Simulation summary

Zn4SeTe3 in Pmm2, no. 25, neutral Te vacancy (VTe) (site 1 of 2), vs. pure elements, 32 atoms/cell | PET-OMat-S (machine-learned potential) | formation energy: 2.9 eV
Hf6Rh8NiPt in I4/mmm, no. 139 | DFT (r2SCAN) | volume: 16 Å³ per atom
MgFe2P2O8 in P1, no. 1, neutral O vacancy (VO) (site 7 of 8), calculated in a cell of 26 atoms | DFT-PBEsol | net spin moment of the cell: 16 μB | largest spin moment on one atom: 3.331 μB
HfZr2N3 in P-6m2, no. 187 | HISS | density of states within about 0.4 eV of the Fermi level: 0.179 states/eV per atom
AgAlO2 in I-42d, no. 122, (1 1 0) slab, 10.5 Å thin film | HISS | theoretical band gap: 3.2 eV [experimental value: bulk AgAlO2 (Pna21): band gap = 2.95 eV (powder)]
Al2B3N5 in Imm2, no. 44, Ga replacing B (GaB) (site 2 of 2), dopant: Ga, 16.7% | mBJ | theoretical widest gap near the Fermi level: 4.504 eV | theoretical gap between filled and empty levels: 4.504 eV
Ca2ScO3 in Immm, no. 71, (0 0 1) slab, 19.7 Å thin film | HSE03 (remark: doubtful: it includes the strain energy of another functional's geometry) | surface energy: 0.5 J/m²
TaNbCu2Al2 in Amm2, neutral Al-on-Cu antisite (site 2 of 3), 36-atom cell, from the pure elements | r2SCAN+D3(BJ)+SOC | formation energy: -0.1 eV
TaNb3Ni12 in Immm | MACE-MPA-0 (machine-learned potential) | formation energy: -0.3 eV per atom
NaCuC2 in P4/mmm, no. 123, (1 1 0) slab, 13.1 Å thin film | hybrid DFT (HSE06) | surface energy: 0.2 J/m²
Mg5Pd4Ni in P4/mmm, no. 123, (1 1 0) slab, 8.5 Å thin film | HISS (remark: doubtful) | density of states within about 0.2 eV of the Fermi level: 0.293 states/eV per atom
Hf2ZrTiN4 in P3m1, no. 156, S replacing N (SN) (next to 6 Hf), on 1 of 16 sublattice sites | DFT (r2SCAN) | density of states within about 0.4 eV of the Fermi level: 0.298 states/eV per atom
AuAgBiSe3 in P21/m, no. 11 | DFT-PBEsol | formation energy: -0.1 eV per atom
Sn6GeSi9 in Cm, Pb substituting for Si (site 8 of 9), 1 in 27 | r2SCAN+rVV10 | substitution energy: 0.3 eV
HfTeSe4 in C2/m, no. 12, atomically thin sheet, layer count 3 | HSE06+D3 | cleavage energy: 0.2 J/m²
Hg2SnGeAs2P2 in C2 | AM05 (remark: doubtful: it includes the strain energy of another functional's geometry) | formation energy: -0.1 eV per atom
RuRhAl2 in Fm-3m, no. 225, Ir replacing Rh (IrRh), on 1 of 8 sublattice sites | hybrid DFT (HSE06) | substitution energy: 0.3 eV
MgPSe3, S replacing Se (SSe) in a sheet, on 1 of 24 sublattice sites | DFT (r2SCAN) | electron affinity: 3.8 eV
TiTa2W2Mo4 in C2/m, (001) surface, 13.4 Å film | DFT-PBEsol | surface energy: 3.0 J/m²
YScAu2Ge2 in P3m1, (11-20) surface, 6.5 Å film | r2SCAN+D3(BJ)+SOC (remark: doubtful: it includes the strain energy of another functional's geometry) | surface energy: 1.7 J/m²
MoSSe in R3m, sheet, 2 layers | MS1 | mean electron effective mass: 0.47 electron masses
ZrAlMoN3 in I4mm, no. 107, S replacing N (SN) (next to 4 Al, 1 Mo and 1 Zr), dopant: S, 16.7% | rev-vdW-DF2 | density of states within about 0.4 eV of the Fermi level: 0.372 states/eV per atom
La3CBi in Pm-3m | SOGGA | bulk modulus: 67 GPa
LaCrCl5F in I4mm | r2SCAN+rVV10 | volume: 30 Å³ per atom
SbAsTe3 in Pnma, no. 62 | rVV10 (remark: without LO-TO splitting) | highest zone-center phonon frequency: 176 cm⁻¹
SrIrZn2 in P63/mmc, no. 194, (10-10) slab, 3.7 Å thin film | hybrid DFT (HSE06) | theoretical band gap: 0.0 eV
Ba3SrPo4 in Pm-3m | DFT-PBEsol | formation energy: -1.5 eV per atom
CaTlBr3, Na replacing Ca (NaCa) in a sheet, on 1 of 6 sublattice sites | HISS (remark: doubtful) | electron affinity: 5.7 eV
MnFe7Pt3Ni3 in P4mm, no. 99 | hybrid DFT (HSE06) | formation energy: -0.3 eV per atom
MgYAu4Al2 in R-3m, no. 166, neutral Al vacancy (VAl), calculated in a cell of 32 atoms | DFT-PBEsol | density of states within about 0.4 eV of the Fermi level: 0.372 states/eV per atom
Cs2AgF4 in I4/mmm, no. 139, (0 0 1) slab, 14.4 Å thin film | DFT (LDA) | work function: 4.3 eV
Mg4SnSiO8 in P3m1, no. 156, neutral O vacancy (VO) (site 3 of 4), vs. pure elements, 42 atoms/cell | DFT (r2SCAN) | formation energy: 6.6 eV